Computed values

ordered Sb2S0.5Se2.5 in No. 12, -3.6% (001) biaxial strain, out-of-plane dimension fixed
functional: hybrid DFT (HSE06)
calculated band gap: 0.00 eV

OsO4 in I-42m, at 4 GPa
functional: rSCAN
calculated band gap: 3.29 eV

LaYTa2O8 in No. 5, +2% (001) biaxial strain, out-of-plane dimension fixed
functional: DFT (r2SCAN)
calculated band gap: 4.60 eV

N in No. 167, [1-100], [11-20] shear strain component = +3.6%
functional: DD-RSH-CAM
calculated band gap: 14.92 eV
lab value: N2 (Pa-3): optical gap 8.5 eV (film, 6 K, VUV absorption)

Ga6As3P2Sb in Cm, +2% uniaxial strain along [001]
functional: hybrid DFT (HSE06)
calculated band gap: 0.69 eV

WAs in Pnma
functional: rev-vdW-DF2
calculated band gap: 0.00 eV

Fe3Co in No. 65
functional: DFT (LDA)
calculated band gap: 0.00 eV

Ga4Al3InAs6Sb2 in No. 8, uniaxially strained by +1.2% along [100]
functional: SCAN+rVV10
calculated band gap: 0.44 eV